Relaxed structures from a DFT study of Co on B's site in BP (F-43m)

They can include metastable forms and reference structures, such as a clean host or a free molecule. Learned potentials proposed many of the starting structures, and made any amorphous part.

A periodic cell (B26CoP27, charge +1, net moment 1 μB), relaxed in DD-RSH-CAM with forces of up to 0.11 eV/Å left:
54
Lattice="-6.8043 0 6.8043 0 6.8043 6.8043 -6.8043 6.8043 0" pbc="T T T"
B -2.297 2.3 0.002
B -4.504 4.506 0.002
Co -6.803 6.805 0.011
B -2.285 0.018 2.282
B -4.536 2.269 2.273
B -0.012 2.29 2.284
B -6.79 4.516 2.284
B -2.266 4.537 2.273
B -4.518 6.788 2.282
P -3.401 3.403 3.399
P -5.673 5.673 3.403
P -7.934 7.937 3.403
B -4.52 0.004 4.522
B -6.807 2.288 4.519
B -9.066 4.542 4.543
B -4.537 4.537 4.538
B -6.803 6.805 4.537
B -2.282 6.802 4.521
B -9.07 9.073 4.538
B -4.541 9.068 4.543
P -5.68 3.41 5.662
P -7.933 5.676 5.667
P -3.408 5.68 5.662
P -10.198 7.93 5.662
P -5.673 7.935 5.668
P -7.926 10.199 5.662
B -4.519 2.287 6.775
B -6.803 4.542 6.807
B -2.284 4.519 6.775
B -9.069 6.804 6.806
B -4.538 6.806 6.807
B -6.803 9.068 6.808
P -7.938 3.411 7.927
P -10.197 5.669 7.928
P -5.676 5.679 7.931
P -7.931 7.93 7.931
P -3.409 7.942 7.928
P -10.205 10.207 7.948
P -5.668 10.199 7.927
P -12.345 8.071 8.069
P -8.066 12.343 8.069
B -4.545 4.545 9.069
B -6.803 6.805 9.08
B -9.062 9.065 9.069
P -7.934 5.672 10.202
P -10.201 7.944 10.206
P -5.672 7.937 10.202
P -12.472 10.208 10.204
P -7.939 10.206 10.205
P -10.209 12.471 10.206
B -13.604 11.322 11.323
P -8.068 8.077 12.376
P -12.342 12.337 12.376
P -10.206 10.207 12.472

A periodic cell (B26CoP27, net moment 2 μB), relaxed in DD-RSH-CAM with forces of up to 0.13 eV/Å left:
54
Lattice="-6.8043 0 6.8043 0 6.8043 6.8043 -6.8043 6.8043 0" pbc="T T T"
B -2.288 0.009 2.298
B -0.006 2.293 2.298
B -6.797 4.514 2.298
B -4.515 6.797 2.298
P -3.401 3.403 3.398
P -5.67 5.671 3.408
P -7.938 7.94 3.408
B -4.535 4.537 4.546
B -6.804 6.805 4.546
B -9.072 9.074 4.546
P -5.679 3.402 5.663
P -7.941 5.67 5.667
P -3.399 5.68 5.664
P -10.209 7.93 5.664
P -5.667 7.941 5.667
P -7.928 10.209 5.663
Co -6.804 0.001 6.802
B -4.535 2.272 6.787
B -6.804 4.538 6.809
B -2.268 4.535 6.787
B -9.073 6.804 6.809
B -4.534 6.806 6.809
B -6.803 9.073 6.809
P -7.939 3.4 7.928
P -10.211 5.669 7.928
P -5.669 5.672 7.934
P -7.938 7.938 7.934
P -3.396 7.942 7.928
P -10.206 10.208 7.94
P -5.668 10.211 7.928
P -12.371 8.047 8.089
P -8.041 12.368 8.089
B -9.07 4.539 9.071
B -6.804 6.805 9.075
B -9.069 9.071 9.079
B -4.537 9.072 9.071
B -11.342 11.344 9.079
P -7.937 5.671 10.201
P -10.201 7.926 10.209
P -5.67 7.94 10.201
P -12.489 10.211 10.208
P -7.923 10.204 10.208
P -10.21 12.489 10.209
B -9.091 6.812 11.316
B -4.516 6.799 11.316
B -11.337 9.076 11.342
B -6.813 9.095 11.315
B -13.599 11.32 11.315
B -9.074 11.339 11.342
P -8.053 8.061 12.358
P -12.358 12.354 12.358
P -10.206 10.208 12.485
B -9.094 9.098 13.594
B -11.318 11.317 13.594

A periodic cell (B26CoP27, charge -2), relaxed in DD-RSH-CAM with forces of up to 0.18 eV/Å left:
54
Lattice="-6.8043 0 6.8043 0 6.8043 6.8043 -6.8043 6.8043 0" pbc="T T T"
B -4.533 2.269 2.282
B -6.814 4.552 2.296
B -9.049 6.796 2.293
B -4.543 6.829 2.295
B -6.778 9.075 2.298
P -3.394 3.411 3.414
P -5.663 5.676 3.413
P -7.929 7.949 3.412
B -6.824 2.305 4.527
B -11.303 6.783 4.525
B -9.068 4.541 4.555
B -4.528 4.546 4.565
B -6.796 6.813 4.56
B -9.064 9.079 4.565
P -5.667 3.398 5.679
P -7.932 5.677 5.684
P -3.379 5.685 5.679
P -10.214 7.941 5.68
P -5.66 7.949 5.684
P -7.925 10.227 5.678
B -9.085 2.303 6.804
B -11.311 4.519 6.804
B -6.796 4.538 6.826
B -9.072 6.812 6.826
B -4.52 6.814 6.826
B -11.353 9.063 6.833
B -6.796 9.086 6.826
B -9.044 11.366 6.832
P -7.929 3.395 7.949
P -10.219 5.68 7.948
P -3.373 7.947 7.948
P -10.198 10.215 7.939
P -5.663 10.231 7.949
P -5.659 5.677 7.951
P -12.497 7.928 7.994
P -7.934 7.948 7.952
P -7.898 12.503 7.988
B -9.059 4.552 9.086
B -6.796 6.813 9.096
B -9.069 9.085 9.095
B -11.326 11.346 9.094
P -7.93 5.68 10.229
P -10.212 7.936 10.204
P -5.662 7.945 10.229
P -12.475 10.206 10.206
P -7.921 10.224 10.207
P -10.184 12.494 10.204
B -9.094 6.843 11.328
B -13.572 11.32 11.33
B -11.329 9.085 11.359
P -8.048 8.072 12.395
P -12.35 12.356 12.395
P -10.198 10.215 12.499
Co -6.792 6.817 13.436

A periodic cell (B26CoP27, charge -2, net moment 2 μB), relaxed in DD-RSH-CAM with forces of up to 0.22 eV/Å left:
54
Lattice="-6.8043 0 6.8043 0 6.8043 6.8043 -6.8043 6.8043 0" pbc="T T T"
B -4.535 2.27 2.28
B -6.82 4.54 2.291
B -9.068 6.788 2.292
P -3.394 3.411 3.409
P -5.669 5.685 3.393
P -7.924 7.941 3.393
B -6.821 2.307 4.536
B -11.303 6.786 4.534
B -9.068 4.542 4.555
B -4.535 4.553 4.553
B -6.796 6.813 4.554
B -9.057 9.073 4.553
P -5.659 3.403 5.682
P -7.931 5.678 5.68
P -3.384 5.676 5.681
P -10.208 7.95 5.681
P -5.661 7.948 5.68
P -7.933 10.224 5.682
B -9.088 2.303 6.806
B -11.308 4.519 6.807
B -6.795 4.542 6.824
B -9.068 6.814 6.824
B -4.524 6.812 6.824
B -11.322 9.094 6.849
B -6.798 9.083 6.824
B -9.075 11.336 6.85
P -7.926 3.397 7.946
P -10.212 5.682 7.947
P -3.379 7.944 7.947
P -10.198 10.215 7.923
P -5.666 10.228 7.946
P -5.659 5.677 7.953
P -7.933 7.949 7.953
P -12.427 7.989 7.996
P -7.969 12.442 7.995
B -9.057 4.552 9.085
B -11.328 6.837 9.096
B -6.796 6.813 9.098
B -13.576 9.086 9.095
B -9.07 9.087 9.096
B -11.326 11.343 9.096
P -7.929 5.68 10.232
P -10.206 7.928 10.211
P -5.663 7.946 10.232
P -12.485 10.207 10.21
P -7.911 10.223 10.211
P -10.191 12.502 10.211
B -9.093 6.84 11.338
B -13.576 11.318 11.34
B -11.329 9.084 11.359
P -8.063 8.085 12.381
P -12.333 12.345 12.38
P -10.198 10.215 12.504
Co -6.796 6.812 13.463

A periodic cell (B26CoP27, charge -1, net moment 3 μB), relaxed in DD-RSH-CAM with forces of up to 0.11 eV/Å left:
54
Lattice="-6.8043 0 6.8043 0 6.8043 6.8043 -6.8043 6.8043 0" pbc="T T T"
Co -6.804 6.805 0.01
B -6.811 4.514 2.296
B -9.094 6.799 2.297
B -4.513 6.812 2.298
P -3.401 3.403 3.395
P -5.672 5.673 3.393
P -7.935 7.938 3.393
B -9.073 4.535 4.541
B -4.538 4.54 4.543
B -6.804 6.805 4.541
B -9.069 9.071 4.543
B -4.534 9.076 4.541
P -5.672 3.398 5.666
P -7.939 5.671 5.666
P -3.395 5.673 5.666
P -10.212 7.938 5.666
P -5.668 7.94 5.666
P -7.935 10.213 5.666
B -6.803 4.537 6.81
B -9.074 6.806 6.81
B -4.533 6.805 6.81
B -11.318 9.098 6.816
B -6.804 9.074 6.81
B -9.094 11.317 6.816
P -7.936 3.396 7.931
P -10.214 5.672 7.931
P -5.668 5.67 7.937
P -7.94 7.941 7.937
P -3.393 7.939 7.931
P -10.206 10.208 7.914
P -5.671 10.215 7.931
P -12.366 8.05 8.05
P -8.046 12.365 8.05
B -9.067 4.542 9.071
B -6.804 6.805 9.078
B -13.601 9.096 9.1
B -9.074 9.076 9.082
B -4.54 9.069 9.071
B -11.337 11.34 9.082
P -7.936 5.672 10.209
P -10.204 7.921 10.206
P -5.671 7.938 10.209
P -12.492 10.209 10.205
P -7.919 10.206 10.205
P -10.207 12.494 10.206
B -9.093 6.821 11.323
B -6.819 9.096 11.324
B -13.592 11.319 11.324
B -11.319 13.594 11.323
P -8.049 8.053 12.361
P -12.363 12.362 12.361
P -10.206 10.207 12.486
B -9.092 9.095 13.596
B -11.32 11.32 13.596

A periodic cell (B26CoP27, charge +2), relaxed in r2SCAN:
54
Lattice="-6.8043 0 6.8043 0 6.8043 6.8043 -6.8043 6.8043 0" pbc="T T T"
B -2.276 2.279 0.003
B -4.527 4.527 0.004
Co -6.804 6.805 0.08
B -2.286 0.029 2.28
B -4.532 2.273 2.264
B -0.02 2.293 2.283
B -6.782 4.513 2.283
B -2.271 4.534 2.263
B -4.518 6.777 2.281
P -3.401 3.403 3.395
P -5.678 5.675 3.408
P -7.931 7.936 3.408
B -4.533 0.031 4.526
B -6.777 2.274 4.526
B -2.268 2.269 4.529
B -9.072 4.535 4.548
B -4.535 4.537 4.529
B -0.025 4.533 4.526
B -6.804 6.806 4.54
B -2.271 6.775 4.527
B -4.536 9.075 4.547
P -5.674 3.42 5.664
P -7.935 5.673 5.668
P -3.417 5.675 5.664
P -10.19 7.935 5.664
P -5.671 7.938 5.669
P -7.933 10.192 5.664
B -4.511 2.294 6.762
B -6.803 4.543 6.805
B -2.292 4.513 6.762
B -9.068 6.804 6.804
B -4.538 6.807 6.804
B -6.805 9.067 6.805
P -7.937 3.413 7.927
P -10.197 5.67 7.926
P -5.672 5.677 7.931
P -7.935 7.934 7.932
P -3.41 7.942 7.926
P -5.67 10.197 7.926
P -12.361 8.058 8.031
P -10.206 10.208 7.97
P -8.05 12.357 8.031
B -4.545 4.547 9.076
B -6.803 6.805 9.069
B -9.062 9.065 9.076
P -7.937 5.671 10.188
P -5.67 7.94 10.188
P -10.201 7.955 10.215
P -12.461 10.215 10.217
P -7.95 10.201 10.217
P -10.211 12.459 10.216
P -7.998 8.003 12.406
P -12.413 12.412 12.406
P -10.207 10.207 12.477
